At the PBE+D4 level, SiC (Cm, #8) shows a volume of 10.9 Å³ per atom. In experiments on SiC (24-layer polytype, R3m), the volume is 10.37 Å³/atom (diffraction).
At the HSE06@PBE level, PbSiCl6 (C2) (+2.4% uniaxial strain along [100], other dimensions held) shows a calculated smallest direct gap of 4.852 eV.
According to DFT-PBE, InGaScN3 (I4mm) (remark: doubtful: the gap is so narrow that the bands may be inverted) has a mean electron mass of 0.12 electron masses.
According to DFT (LDA), a nanosheet of WS₂ (under an in-plane biaxial strain of +3%) has a calculated band gap of 1.35 eV.
According to DFT-PBEsol, Sc₃YIn₂Ga₃N₉ (P31m, #157) has a lattice constant a of 5.505 Å, a lattice constant c of 7.708 Å, a density of 6.474 g/cm³ and a mean distance to the nearest neighbour of 2.177 Å.
At the GFN1-xTB (tight binding) level, GaB₅N₄As₂ (P3m1, #156) (under an applied pressure of 4 GPa) shows a density of states within about 0.4 eV of the Fermi level of 0.098 states/eV per atom.
At the RPBE level, NiGeS₂ (P3̄m1, #164) shows a density of states within about 0.2 eV of the Fermi level of 0.626 states/eV per atom and a mean Fermi velocity of 4.567 10⁵ m/s.
According to DFT-PBEsol, CoPdGeSi (Pmn2₁, #31) has a volume of 13.6 Å³ per atom.
According to GW (G0W0@PBE), In2AlSb3 (P3m1) has a calculated smallest direct gap of 0.738 eV.
According to DFT-PBEsol, La₄CuAlO₈ (C2/m, #12) ((010) biaxial strain, ε∥ = +2.4%, ε⊥ = 0) (remark: doubtful) has a hole mass (harmonic mean over directions) of 2.596 m_e.
At the LDA (VWN) level, full-Heusler LiPd₂Ge shows a density of states within about 0.2 eV of the Fermi level of 0.446 states/eV per atom and a mean Fermi velocity of 7.143 10⁵ m/s.
At the MACE-MPA-0 (machine-learned potential) level, Pd₃Ni₅ (P2/m, #10) shows a bulk modulus of 184 GPa.
At the DFT-PBE level, Ba3ZrTi2O9 (Pmm2) (+3.38% shear strain between [010] and [100]) (remark: doubtful: the cell may not be fully relaxed) shows a calculated band gap of 2.11 eV.
At the DFT-PBEsol level, ordered NiGe₀.₅Si₀.₅ (Pmc2₁, #26) shows a lattice constant a of 3.387 Å, a lattice constant b of 5.640 Å, a lattice constant c of 5.223 Å, a density of 7.258 g/cm³, a mean distance to the nearest neighbour of 2.292 Å and a shortest distance from Si to its first shell of neighbours of 2.268 Å.
At the DFT-PBE level, WMo₂ (Fmmm, #69) shows a density of states within about 0.2 eV of the Fermi level of 0.549 states/eV per atom, a mean Fermi velocity of 7.535 10⁵ m/s, a shear modulus (Hill average) of 127.2 GPa, a Young's modulus (Hill average) of 330.6 GPa, a Drude plasma energy (mean over directions) of 7.720 eV and a resistivity times mean free path, ρλ (mean over directions) of 7.219 10⁻¹⁶ Ω m².
According to r²SCAN+D3(BJ), As (P4/mmm, #123) has a density of 6.399 g/cm³, a mean distance to the nearest neighbour of 2.684 Å, a lattice constant a of 2.684 Å, a lattice constant c of 2.700 Å and a shortest distance from As to another atom of 2.684 Å. Measurements on As (grey metallic (rhombohedral), R-3m) find a density of 5.72 g/cm³.